Crystal; Symmetry; Case; expt.; Method; Remark; Result
MgCu2Se2; -; (11-20) film, about 8 Å thick (on the ordered crystal's own axes), with Te for the outermost Se; -; HSE12; -; calculated band gap 1.82 eV
Cd4HgZnTe6; Cm; neutral Cd vacancy (site 4 of 4), 36-atom cell, from the pure elements; -; r2SCAN; -; defect formation energy 2.70 eV
Hf₂NiP(0 1 0) surface; P2₁/m; 3.6 Å film; -; r2SCAN; doubtful: it includes the strain energy of another functional's geometry; surface energy 2.35 J/m²
τ-MnAl; -; iridium incorporated on the manganese sublattice (IrMn), 1 in 16; -; MACE-MPA-0 (machine-learned potential); -; substitution energy -1.08 eV
BaV₃O₈; P2₁/m; -; -; HSE06; -; "calculated widest gap near the Fermi level 2.983 eV; calculated gap between filled and empty levels 2.983 eV; largest spin moment on one atom 0.757 μB"
In3GaTe2Se2; P3m1; neutral Ga vacancy (site 1 of 2), 48-atom cell, from the pure elements; -; LDA; doubtful: it includes the strain energy of another functional's geometry; defect formation energy 2.15 eV
Sr₂Pt₄Zn₃Ga; P4̄m2; -; -; r2SCAN; -; "lattice constant a 4.294 Å; lattice constant c 10.54 Å"
K₂PdF₃Cl; Amm2; neutral chlorine-on-palladium antisite defect (ClPd), 28-atom cell; -; DD-r2SCANH; -; "calculated widest gap near the Fermi level 2.696 eV; calculated gap between filled and empty levels 1.359 eV; net spin moment of the cell 1 μB; largest spin moment on one atom 0.289 μB"
ordered ScTe₀.₅S₀.₅; R3m; -; -; v2-sregTM; -; "density of states within about 0.2 eV of the Fermi level 0.236 states/eV per atom; mean Fermi velocity 2.784 10⁵ m/s"
SrCaNI; P6̄m2; bromine incorporated on the iodine sublattice (BrI) (next to 6 Ca), 1 in 8; -; HSE06; doubtful: it includes the strain energy of another functional's geometry; substitution energy -0.73 eV
NiB₄(112̄0) surface; R3̄m; 10.1 Å film; -; HSE06; -; density of states within about 0.2 eV of the Fermi level 0.154 states/eV per atom
Ag₂Zn₂TeO₆(0 1 0) surface; C2/m; 4.6 Å film; -; PBEsol; -; surface energy 0.63 J/m²
ScMnSi(0 0 1) surface; P4/nmm; 13.3 Å film; -; r2SCAN; -; net moment 0.73 μB per atom
Sn2Ge4SeTe5; P3m1; Bi substituting for Sn (3-fold site), 1 in 6; -; WC; -; calculated gap between filled and empty levels 0.000 eV
CoCrAs₂(1 0 0) surface; Pmn2₁; 3.5 Å film; -; PBEsol+SOC; -; work function 5.10 eV
Zn₂Si₃₃C₃₅; R3; far pair; -; optPBE-vdW; doubtful: the moment doesn't fit the electron count, so bands are partly filled on this k-mesh; "net spin moment of the cell 2.801 μB; largest spin moment on one atom 0.151 μB"
NiAgAl2; P4/mmm; Fe substituting for Ni, 1 in 8; -; PBEsol; doubtful; net spin moment of the cell 0.332 μB
U₂Cu₂As₃O; P4/nmm; lanthanum incorporated on the uranium sublattice (LaU) (12-fold site), 25% La; -; PBEsol; -; "lattice constant a 3.880 Å; lattice constant c 17.92 Å; mean distance from the doped site to its 12 nearest neighbours 3.164 Å; change in volume per atom 3.010 %"
Si₂CGe; Pmc2₁; neutral missing silicon atom (VSi) (site 4 of 4), 32-atom cell, from the pure elements; -; HSE06; doubtful: it includes the strain energy of another functional's geometry; defect formation energy 2.32 eV
Pd₅ZnP; P4/mmm; -; -; r2SCAN+rVV10; -; density of states within about 0.4 eV of the Fermi level 0.420 states/eV per atom
Sr₂ScBiO₆; P2₁/c; barium incorporated on the strontium sublattice (BaSr), 1 in 8; -; optB88-vdW; doubtful: it includes the strain energy of another functional's geometry; substitution energy 0.21 eV
ordered Zr₀.₆Ti₀.₄N; I4/mmm; neutral titanium-on-zirconium antisite defect (TiZr) (site 2 of 2), 50-atom cell, from the pure elements; -; r2SCAN; -; defect formation energy 0.08 eV
AlHfNbO₆(1 0 0) surface; P4₂nm; 9.3 Å film; -; HSE06; -; electron affinity 4.47 eV
Na2In2AsP; P-1; -; -; HSE06; -; "shear modulus (Hill average) 15.93 GPa; Young's modulus (Hill average) 41.16 GPa; energy of mixing from NaInP and NaInAs in the C2/m structure 0.914 meV/atom; Poisson's ratio (Hill average) 0.292; longitudinal speed of sound in a polycrystal 3.667 km/s; transverse speed of sound in a polycrystal 1.986 km/s"
Ti4Nb4Ir; I4/mmm; -; -; SevenNet-l3i5 (machine-learned potential); without LO-TO splitting; top optical phonon 212 cm⁻¹
CaMgSi₂P₄(1 0 0) surface; I4̄; 12.6 Å film; -; optB88-vdW; -; ionization potential 5.58 eV
CrFeNi₁₄; P4/mmm; gold incorporated on the nickel sublattice (AuNi) (site 1 of 5), 1 in 28; -; vdW-DF2; -; "density of states within about 0.4 eV of the Fermi level 1.460 states/eV per atom; spin polarisation near the Fermi level -21.78 %; net spin moment of the cell 19.86 μB; largest spin moment on one atom 2.740 μB"
Pd₅Au₂Cu; Pbam; neutral missing palladium atom (VPd) (site 3 of 3), 32-atom cell, from the pure elements; -; HSE06; doubtful: it includes the strain energy of another functional's geometry; defect formation energy 1.28 eV
BaMgGe; P4/nmm; -; volume = 28.42 Å³/atom (diffraction); PBEsol; -; volume 27.8 Å³ per atom
SnGe₂STe₂; Pm; neutral tin-on-sulfur antisite defect (SnS) (next to 4 Ge and 2 Sn), 24-atom cell, from the pure elements; -; PET-MAD-S 1.6 (machine-learned potential); -; defect formation energy 1.77 eV
BaHf₂O₅; C2/m; phosphorus incorporated on the oxygen sublattice (PO) (site 5 of 8), 1 in 30; -; SevenNet-0 (machine-learned potential); -; substitution energy 6.28 eV
GaAl₂AsSb₂(0 1 0) surface; Cm; 4.2 Å film; -; HSEsol; -; calculated band gap 2.08 eV